First-principles data

Q: What does rev-vdW-DF2 give for ZrW2C2 (space group Immm, orthorhombic)?
A: The near-Fermi-level density of states (DOS, window half-width ≈ 0.2 eV) is 0.468 states/eV per atom.

Q: What does SevenNet-0 (machine-learned potential) give for RuCrAs2 (space group Pmc21, orthorhombic)?
A: The VRH shear modulus G is 38.12 GPa, the E_VRH is 103.5 GPa, the Poisson's ratio (Voigt–Reuss–Hill average) is 0.357, the polycrystalline longitudinal elastic wave velocity vl is 4.602 km s⁻¹, the S-wave velocity of the polycrystalline material is 2.168 km s⁻¹ and the θD^el is 291.3 K.

Task: estimate the DFT (PBEsol) result for HfFe6Ge6 (space group P6/mmm, hexagonal) (-2.4% (10-10) biaxial strain).
Answer: c-axis lattice parameter 7.761 angstrom, calculated density 9.529 g cm⁻³, mean nearest-neighbour (NN) spacing 2.432 angstrom, smallest first-neighbour distance of germanium 2.399 angstrom, maximum first-shell bond length around germanium 2.651 angstrom and ε⊥ (normal to the (10-10) plane) 2.302 %
In the lab, unstrained HfFe6Ge6 (P6/mmm) shows a = 5.016, c = 8.038 Å (diffraction).

Q: What does DFT (PBEsol) give for KBaAs (space group F-43m, cubic) (remark: without LO-TO splitting)?
A: The top zone-centre optical mode is 131 1/cm.